{"formula": "BaLaNiS3", "sg": "Cmcm", "xc": "r2SCAN+rVV10", "dNN(Ni–S) [Å]": 2.32, "dNN(La–S) [Å]": 2.83, "dNN(Ba–S) [Å]": 3.18}
{"formula": "La5Si2As2", "sg": "Cmce", "xc": "r2SCAN+rVV10", "elastic constant C11 [GPa]": 118, "elastic constant C12 [GPa]": 37.4, "elastic constant C13 [GPa]": 41.7, "elastic constant C22 [GPa]": 125, "elastic constant C23 [GPa]": 38.5, "elastic constant C33 [GPa]": 119}
{"formula": "ThSe2", "sg": "Pnma", "observed": "volume = 25.41 Å³/atom (diffraction)", "xc": "r2SCAN+rVV10", "average volume per atom [Å³/atom]": 25.4}
{"formula": "NbMo14Al", "sg": "Cmmm, No. 65", "xc": "DFT-r2SCAN", "bare conduction-electron plasma energy Ep [eV]": 4.78, "smallest principal value of unscreened ħω_p [eV]": 4.16, "lowest plasmon energy [eV]": 11.76, "−Re(ε)/Im(ε) at a wavelength of 633 nm": 0.09, "solar absorptance αs (opaque) [%]": 34, "visible light transmission (VLT) through a 10 nm film [%]": 15}
{"formula": "Ca3Co2O7", "sg": "Cc, No. 9", "xc": "r2SCAN+U", "n(Co 3d) per atom summed over filled states": 6.9, "cobalt 3d band centre (filled states only, valence band top at zero) [eV]": -4.04, "n(O 2p) per atom summed over filled states": 5.1, "oxygen 2p band centre (filled states only, valence band top at zero) [eV]": -2.25}
{"formula": "ScCu2AgGa2", "sg": "P-3m1", "xc": "DFT-r2SCAN", "bare conduction-electron plasma energy Ep [eV]": 5.50, "smallest principal value of unscreened ħω_p [eV]": 5.30, "lowest plasmon energy [eV]": 13.59, "−Re(ε)/Im(ε) at a wavelength of 633 nm": 0.85, "solar absorptance αs (opaque) [%]": 33, "visible light transmission (VLT) through a 10 nm film [%]": 39}
{"formula": "Hg3Ta2(SO4)F10", "sg": "Fdd2, No. 43", "xc": "r2SCAN+rVV10", "E_form [eV atom⁻¹]": -2.50}
{"formula": "Mg3Cu5", "sg": "P4/mmm", "xc": "DFT-r2SCAN", "lightness (L*)": 85, "CIE 1976 a* coordinate": 10, "b* value": -3, "C* (CIELAB color)": 10}